DFT results

Q: What does r2SCAN+rVV10 give for SnSiS4 (space group C2/m)?
A: The V/N is 22.6 Å3/atom.

Q: What does r2SCAN+rVV10 give for Li2CaSnS4 (space group I-42m, tetragonal)?
A: The V/N is 21.0 Å3/atom.

Task: estimate the DFT-r2SCAN result for Li2SnWN4 (space group Pmn21, orthorhombic).
Answer: V/N 12.8 Å3/atom

Q: What does DFT-r2SCAN give for In4S3 (space group C2/m, monoclinic)?
A: The V/N is 27.0 Å3/atom.

Q: What does r2SCAN+rVV10 give for PbBi2Se4 (space group R-3m, rhombohedral) (treated as non-magnetic)?
A: The V/N is 29.0 Å3/atom.

Task: estimate the DFT-r2SCAN result for CaLaSiI3 (space group P-3m1, trigonal).
Answer: V/N 36.7 Å3/atom

Q: What does DFT-r2SCAN give for CdSc8Hf3Zr4N16 (space group R3m, rhombohedral)?
A: The V/N is 11.7 Å3/atom.

Q: What does r2SCAN+U give for Zn5Be4Fe3Si6O24 (space group P1)?
A: The V/N is 11.2 Å3/atom.

Q: What does r2SCAN+rVV10 give for CaPdO2 (space group P4/mmm, tetragonal)?
A: The V/N is 12.5 Å3/atom.

Task: estimate the r2SCANh result for SrZn2N2 (space group P-3m1, trigonal).
Answer: V/N 13.3 Å3/atom

Q: What does r2SCAN+rVV10 give for PbSe3 (space group P21/m, monoclinic)?
A: The V/N is 29.5 Å3/atom.

Task: estimate the DFT-r2SCAN result for MgPtGe (space group Pnma, orthorhombic).
Answer: V/N 17.0 Å3/atom

Task: estimate the r2SCAN+D4 result for lithium monoboride (LiB) (space group R-3m, rhombohedral).
Answer: V/N 10.9 Å3/atom

Q: What does r2SCANh give for La2GaN3 (space group C2/c)?
A: The V/N is 15.5 Å3/atom.

Q: What does r2SCAN0 give for oxygen difluoride (OF2) (space group Aea2, orthorhombic)?
A: The V/N is 15.8 Å3/atom.

Q: What does DFT-HSE06 give for Li3AgTa2Nb2O12 (space group Pn-3, cubic)?
A: The V/N is 10.8 Å3/atom.

Measurements on Sb2Te2Se (R-3m) find a volume of 30.32 Å³/atom (302 K, diffraction).
Q: What does r2SCAN+rVV10 give for Sb2Te2Se (space group P-3m1, trigonal)?
A: The V/N is 31.5 Å3/atom.

Q: What does r2SCAN+rVV10 give for Ge3TeSe2 (space group C2/m)?
A: The V/N is 25.5 Å3/atom.

Task: estimate the DFT-r2SCAN result for AgCu2TaSe4 (space group P-42m).
Answer: V/N 25.0 Å3/atom

Measurements on Ca2InN (Cmcm) find a volume of 22.16 Å³/atom (diffraction).
Q: What does DFT-PBEsol give for Ca2InN (space group Cmcm, orthorhombic)?
A: The V/N is 21.3 Å3/atom.

Q: What does r2SCAN+U give for Sm7Mo7O30 (space group P-1, triclinic)?
A: The V/N is 12.4 Å3/atom.

Q: What does DFT-r2SCAN give for Zr6BeB11 (space group P-62m)?
A: The V/N is 10.5 Å3/atom.

Task: estimate the DFT-r2SCAN result for Mg2AlTi9N12 (space group P-3m1, trigonal).
Answer: V/N 9.4 Å3/atom

Q: What does r2SCAN+rVV10 give for AcCoC2 (space group P41, tetragonal)?
A: The V/N is 14.4 Å3/atom.

Task: estimate the r2SCAN+rVV10 result for La2BiTe3 (space group P-4m2, tetragonal).
Answer: V/N 32.2 Å3/atom

Q: What does DFT-r2SCAN give for Ga3B19N16 (space group P-3m1, trigonal)?
A: The V/N is 10.2 Å3/atom.

Task: estimate the DFT-r2SCAN result for Y2ThGe4Si8O4 (space group R-3m, rhombohedral).
Answer: V/N 18.8 Å3/atom

Q: What does DFT-r2SCAN give for RbBaTiTaO6 (space group R3m)?
A: The V/N is 13.2 Å3/atom.

Q: What does r2SCAN+rVV10 give for K2Pd3PtSe6 (space group P-3m1, trigonal)?
A: The V/N is 25.0 Å3/atom.

Q: What does DFT-r2SCAN give for Co6GaP2 (space group P-62m, hexagonal)?
A: The V/N is 11.2 Å3/atom.

Q: What does HSEsol give for Be5Sb2SiTe4 (space group P-4m2, tetragonal)?
A: The V/N is 22.6 Å3/atom.

Q: What does DFT-r2SCAN give for Ti3AlO (space group Cmcm, orthorhombic)?
A: The V/N is 13.7 Å3/atom.